Formula  Symmetry  System  Theory  Result  observed
C42H24N16O2  P-1, No. 2  -  rVV10  V/N 10.6 Å^3/atom  volume 10.69 Å³/atom (200 K, diffraction)
sodium zinc antimonide  P4/nmm, No. 129  +3% biaxial strain in the (001) plane, other dimensions held  r2SCAN  avg. NN distance rNN 2.956 Å; minimum first-shell coordination distance d_min of Sb 2.796 Å; maximum first-shell Sb–neighbour separation r_max 2.796 Å  -